[HSE06] AgLa (No. 221), using the MgLa cell parameters: calculated band gap = 0.0 eV [lab value: unstrained AgLa (Pm-3m): band gap 0 eV (a metal, no gap)]
[r2SCAN+D3(BJ)] ordered Hg0.5Cd0.5Se0.5Te0.25S0.25 (No. 1): average electron effective mass = 0.03 m0
[optB88-vdW] Ti3Ru3Ir2RhAl3 (Imm2) (remark: doubtful: it includes the strain energy of another functional's geometry): E_mix (ref. TiRuRhAl and TiRuIrAl, both F-43m) = 0.486 meV/atom
[PET-MAD-S 1.6 (machine-learned potential)] CsLaTeSe (R3m): elastic stiffness coefficient c44 = 15.77 GPa, VRH Poisson's ratio = 0.258, longitudinal sound speed in the polycrystalline material = 3.168 km/s, speed of sound (shear waves, polycrystal) = 1.809 km/s, θ_D^el = 175.5 K
[LMBJ] NaAlSe2 (No. 5) (remark: doubtful: the run may have ended in a false, metastable or unconverged electronic or spin state): average electron effective mass = 1.39 m0
[HSE06] SnHg3Se2Te2 (No. 42), using the SnPb3Se2Te2 cell parameters: electronic DOS in a window of about ±0.2 eV centered on the Fermi energy = 0.169 states/eV per atom
[HSE06] Ag2Se (silver selenide) (No. 62) (remark: doubtful): calculated band gap = 0.3 eV [lab value: Ag2Se (P212121): band gap 0.2 eV (polycrystal)]
[GFN1-xTB (tight binding)] ordered WNbS0.5Se3.5 (No. 156) (remark: doubtful: it relaxed to a cell whose proportions differ from the given one's by over 8%): electronic DOS in a window of about ±0.4 eV centered on the Fermi energy = 0.608 states/eV per atom
[HSE06] VPdAl2 (No. 123): frequency of the lowest Γ-point optical mode (negative values denote imaginary frequencies) = 159.6 cm⁻¹
[HSE06+BSE] rhombohedral KNbO3 (R3m), +1.5% uniaxial strain along [1-100], other dimensions held: lowest direct exciton binding energy = 0.717 eV, energy of the first bright exciton = 3.978 eV, n at 589 nm including e–h interaction = 2.337 [lab value: unstrained KNbO3 (Amm2): refractive index 2.33 (at 633 nm)]
[r2SCAN] CsPbCO3F (No. 187): formation energy per atom = -2.0 eV/atom
[HISS] InBi2Te (No. 2): electronic DOS in a window of about ±0.4 eV centered on the Fermi energy = 0.219 states/eV per atom